Computed values

PBEsol predicts that InGaO<sub>3</sub> (Cm) (under uniaxial strain of +1% in the [010] direction) has a calculated band gap of 1.18 eV. In experiments on unstrained InGaO3 (β-Ga2O3 type, C2/m), the band gap is 3.3 eV (approximate).
HSE06@PBE predicts that M'-YTaO4 (P2/c) has a calculated band gap of 5.93 eV. Measurements on it find a band gap of 5.1 eV (powder, absorption edge and luminescence excitation).
GW (G₀W₀@PBE) gives TiSiC<sub>2</sub> (P3m1) a calculated band gap of 1.69 eV.
r2SCAN gives VSiC<sub>2</sub> (P6<sub>3</sub>mc) (using the TaSiC<sub>2</sub> cell parameters) a calculated band gap of 0.00 eV.